Computed values

formula & symmetry & system & theory & result & experiment \\
\hline
MgAgZn2Se4 (magnesium silver zinc selenide) & C2 & - & r²SCAN & density of states within about 0.4 eV of the Fermi level 0.572 states/eV per atom; energy relative to the I-42m order -1.411 meV/atom & - \\
MnMoS4Cl & P4/nmm & - & rVV10 & formation energy -0.55 eV/atom & - \\
TiNi2Si6 & P-3m1 & - & LDA & density of states within about 0.2 eV of the Fermi level 0.410 states/eV per atom & - \\
CGeSi & Ima2 & at a pressure of 9 GPa & MS-PBEl & density of states within about 0.2 eV of the Fermi level 0.336 states/eV per atom & - \\
intermetallic Ba6Sr5CaMg4 & C2/m & - & r²SCAN & shortest distance from Mg to its first shell of neighbours 3.634 Å; longest distance from Mg to its first shell of neighbours 4.249 Å & - \\
PbSb2O6 (lead metaantimonate) & P-31m & - & r2SCAN0 & calculated band gap 4.40 eV & optical gap = 3.54 eV (taking the edge as indirect, at an unstated temperature, by diffuse reflectance, on a powder) \\
C6H8N2O2 & P2_1/c & - & HSE06+D3 & lattice constant a 4.126 Å; lattice constant b 8.887 Å; lattice constant c 8.702 Å; density 1.496 g/cm³; mean distance to the nearest neighbour 1.162 Å; β of the conventional cell 102.9 ° & a = 3.997, b = 8.918, c = 8.925 Å (single crystal, 173 K, single-crystal X-ray diffraction, on the paper's own axes) \\
4H-germanium & - & strained +3% in shear between [11-20] and [1-100] & vdW-DF2 & calculated band gap 0.00 eV & - \\